Computed values

HSE06@PBE gives a two-dimensional (2D) nanosheet of MoSeTe (+2.4% in-plane uniaxial strain perpendicular to the shortest lattice vector) a theoretical smallest direct gap of 1.499 eV. DFT-PBEsol gives Y2GaInN4 (I-4m2) a theoretical smallest direct gap of 1.568 eV. DFT-PBE gives Li2TaAsO6 (R3) a theoretical smallest direct gap of 3.174 eV. DFT-PBE predicts that Y3Sc2AlN6 (Cm) (+1.6% biaxial strain in the (100) plane) has a theoretical smallest direct gap of 0.556 eV. HSE06@PBE predicts that ordered In$_{0.5}$Ga$_{0.5}$P (P3m1) has a theoretical smallest direct gap of 1.439 eV. In the lab, In0.5Ga0.5P (alloy, F-43m) shows a band gap of 1.9 eV (298 K, direct, random alloy (disordered Ga/In)). PBE0@PBE predicts that Cs2O6IBr (Cm) (-2% biaxial strain in the (001) plane) has a theoretical smallest direct gap of 5.045 eV. DFT-PBEsol gives 4H-ZnS (P63mc) (-2.25% biaxial strain in the (0001) plane) a theoretical smallest direct gap of 2.126 eV. As measured, unstrained ZnS (4H, P63mc) has a band gap of 3.85 eV. DFT (LDA) gives Ga$_{2}$H$_{8}$Mg (P$\bar{3}$m1) a theoretical smallest direct gap of 3.916 eV. HSE03 predicts that Pb2ZrTiO6 (R3m) (+1% biaxial strain in the (0001) plane, other dimensions held) has a theoretical smallest direct gap of 4.029 eV. DFT-PBE predicts that NaAuF4 (I4/mcm) has a theoretical smallest direct gap of 2.066 eV. GW (G0W0 from PBE) predicts that bismuth oxyselenide (I4/mmm) (under biaxial strain of +3.6% in the (110) plane) has a theoretical smallest direct gap of 1.673 eV. DFT-PBEsol gives indium phosphide (R$\bar{3}$m) a theoretical smallest direct gap of 0.660 eV. Measurements on InP (F-43m) find a band gap of 1.41 eV. DFT-PBEsol gives hafnium germanate (I$\bar{4}$m2) a theoretical smallest direct gap of 2.978 eV. DFT (LDA) gives AlBN$_{2}$ (Cm) (under biaxial strain of +0.8% in the (100) plane) a theoretical smallest direct gap of 3.242 eV. GW (G0W0 from LDA) predicts that LiMgP (P4/nmm) has a theoretical smallest direct gap of 2.643 eV. HSE06@PBE predicts that InGa2Al3N6 (Cm) has a theoretical smallest direct gap of 3.121 eV. DFT-PBE gives Li$_{2}$Na$_{2}$OSe (R3m) a theoretical smallest direct gap of 1.700 eV. DFT-PBEsol predicts that N$_{8}$Pb$_{3}$Si$_{3}$ (Pm) has a theoretical smallest direct gap of 0.187 eV. DFT (r2SCAN) predicts that Ba$_{2}$O$_{6}$TiZr (P4/mmm) (8 GPa) has a theoretical smallest direct gap of 2.511 eV. B3PW91 gives CsCl-type thallium bromide a theoretical smallest direct gap of 2.673 eV. When it is measured, the smallest direct gap is 3.05 eV (optical). HSE06@PBE predicts that ReSTe (F-43m) has a theoretical smallest direct gap of 1.184 eV. HSE06@PBE gives a two-dimensional (2D) nanosheet of ordered Bi$_{2}$Se$_{0.5}$Te$_{2.5}$ (ε$_{yy}$ = +3.6%, other strain components zero, y in-plane and ⊥ shortest lattice vector) a theoretical smallest direct gap of 1.561 eV. mBJ gives AlN$_{6}$Sc$_{5}$ (C2/m) (uniaxial [100] strain of +2.25%) a theoretical smallest direct gap of 1.547 eV. HSE06@PBE gives ordered In$_{0.25}$Al$_{0.75}$N (Pm) (under biaxial strain of +3% in the (001) plane) a theoretical smallest direct gap of 3.004 eV.